{"compound": "CuIr", "space_group": "P4/mmm", "method": "DFT (LDA)", "atomic volume [Å³/atom]": 12.6}
{"compound": "hexagonal graphite (C)", "system": "-1% biaxial strain in the (0001) plane", "method": "optB88-vdW", "energy difference ΔE with respect to the unstrained lattice [meV atom⁻¹]": 7.279, "mean in-plane stress σ∥ (positive = tensile) [GPa]": -12.99}
{"compound": "Co2P", "space_group": "Fm-3m", "method": "DFT-PBEsol", "minimum optical phonon frequency ω_min at the Γ point (imaginary modes negative) [cm⁻¹]": 314.1}
{"compound": "YKS2", "space_group": "R-3m", "method": "DFT-PBEsol", "calculated density [g/cm3]": 3.183, "mean distance to the closest neighbouring atom [Å]": 2.842, "lattice parameter along the a axis [Å]": 3.995, "c-axis lattice parameter [Å]": 21.76, "mean K-site bond distance (CN = 6) [Å]": 3.155, "experimental value": "a = 4.022 Å (X-ray diffraction)"}
{"compound": "ordered Mg0.5Zn0.5O", "space_group": "P3m1", "system": "-1% biaxial strain in the (0001) plane", "method": "PET-OMat-S (machine-learned potential)", "energy difference ΔE with respect to the unstrained lattice [meV atom⁻¹]": 1.585, "mean in-plane stress σ∥ (positive = tensile) [GPa]": -2.053}
{"compound": "SnCd2SSe2", "space_group": "I4mm", "method": "PET-OMat-S (machine-learned potential)", "remark": "without LO-TO splitting", "ω_max(Γ) [cm⁻¹]": 206}
{"compound": "YAlN2", "space_group": "P3m1", "system": "+1% biaxial strain in the (0001) plane", "method": "GW (G₀W₀@PBEsol)", "computed band gap [eV]": 2.74}
{"compound": "L12 PtAu3", "space_group": "Pm-3m", "method": "DFT-PBEsol", "average DOS within approximately ±0.4 eV of the Fermi level [states/eV per atom]": 0.446, "GH [GPa]": 25.64, "polycrystalline Young's modulus (Hill) [GPa]": 73.77, "highest phonon frequency at q = 0 for the cell used in the calculation [cm⁻¹]": 163.4, "ΔH_mix from the Fm-3m end members Pt and Au [meV atom⁻¹]": 36.86, "Hill-averaged Poisson ratio": 0.439}
{"compound": "ScAlN2", "space_group": "P3m1", "system": "+2.4% biaxial strain in the (0001) plane", "method": "DFT-PBEsol", "energy difference ΔE with respect to the unstrained lattice [meV atom⁻¹]": 6.705, "mean in-plane stress σ∥ (positive = tensile) [GPa]": 3.116}
{"compound": "InTi2B", "space_group": "P63/mmc", "system": "on the lattice of Ti2InC", "method": "DFT-PBEsol", "resistivity ρ at 300 K [μΩ-cm]": 19.7}
{"compound": "Al2NbRu3", "space_group": "P4/mmm", "method": "DFT-PBEsol", "average DOS within approximately ±0.2 eV of the Fermi level [states/eV per atom]": 0.404, "GH [GPa]": 114.9, "polycrystalline Young's modulus (Hill) [GPa]": 295.5, "C11 [GPa]": 403.4, "C12 [GPa]": 135.2, "C13 [GPa]": 149.2}
{"compound": "Be", "space_group": "P63/mmc", "system": "+1.2% uniaxial strain along [0001]", "method": "DFT-PBEsol", "average DOS within approximately ±0.2 eV of the Fermi level [states/eV per atom]": 0.057, "Drude ħω_p (rms average over x, y and z) [eV]": 5.465, "Drude ħω_p (ab-plane component) [eV]": 5.851, "bare c-axis plasma frequency ωp,c [eV]": 4.597, "bulk resistivity × MFP, directional mean [10⁻¹⁶ Ω m²]": 20.74, "ρ0λ within the basal plane [10⁻¹⁶ Ω m²]": 18.56}
{"compound": "Li3Sb", "space_group": "Fm-3m", "system": "-1% uniaxial strain along [111]", "method": "DFT (LDA)", "energy difference ΔE with respect to the unstrained lattice [meV atom⁻¹]": 0.657, "σ (uniaxial, tension positive) [GPa]": -1.140}
{"compound": "cubic HgTe", "space_group": "F-43m", "method": "PET-MAD-S 1.6 (machine-learned potential)", "atomic volume [Å³/atom]": 35.6, "experimental value": "volume 33.70 Å³/atom (diffraction)"}
{"compound": "AlGaInAs3", "space_group": "Imm2", "method": "DFT-PBE", "computed band gap [eV]": 0.27}
{"compound": "rock-salt CaS", "space_group": "Fm-3m", "method": "DFT (LDA)", "electron effective mass m* [m_e]": 0.38}